tetragonal NiRuGe₂ (space group P4/mmm), constrained to the RuNiSi₂ lattice by AM05 => density of states within about 0.2 eV of the Fermi level 0.400 states/eV per atom, mean Fermi velocity 4.886 10⁵ m/s
rhombohedral SnHgN₂ (space group R3m), -2.4% [112̄0] uniaxial strain by revPBE => density of states within about 0.2 eV of the Fermi level 0.236 states/eV per atom, mean Fermi velocity 1.788 10⁵ m/s, energy relative to the unstrained cell 1.907 meV/atom, uniaxial stress, positive in tension -1.570 GPa
Fe7Pt (space group Im-3m), on the lattice of Fe7Co by LDA (remark: doubtful) => density of states within about 0.2 eV of the Fermi level 1.268 states/eV per atom, spin polarisation near the Fermi level -8.30 %
cubic Co (space group Fm3̄m) by WC => density of states within about 0.2 eV of the Fermi level 1.125 states/eV per atom, mean Fermi velocity 3.777 10⁵ m/s, spin polarisation near the Fermi level -68.67 %, largest spin moment on one atom 1.597 μB; vs measured: Co (cubic close-packed (fcc), nanocrystalline, Fm-3m): ordered moment = 1.8 μB (film, 21.6 nm, for Co, 300 K, SQUID magnetometry)
tetragonal ordered CuCl₀.₇₅Br₀.₂₅ (space group P4/mmm) by PBE (remark: doubtful) => density of states within about 0.2 eV of the Fermi level 0.051 states/eV per atom
Ag by r2SCAN => density of states within about 0.2 eV of the Fermi level 0.258 states/eV per atom, mean Fermi velocity 14.69 10⁵ m/s, shear modulus (Hill average) 29.77 GPa, Young's modulus (Hill average) 81.58 GPa, elastic constant C11 125.7 GPa, elastic constant C12 94.05 GPa; vs measured: shear modulus = 28 GPa (single crystal), Young's modulus = 81 GPa (fcc, 293 K), C11 = 120 GPa (fcc, single crystal, 298 K), C12 = 92 GPa (fcc)
monoclinic GaInAu₂O₄ (space group C2/m), uniaxial [001] strain of -3%, laterally clamped by rVV10+SOC => density of states within about 0.2 eV of the Fermi level 0.125 states/eV per atom
trigonal RePtS₃Se (space group P3m1) by TPSS => density of states within about 0.2 eV of the Fermi level 0.868 states/eV per atom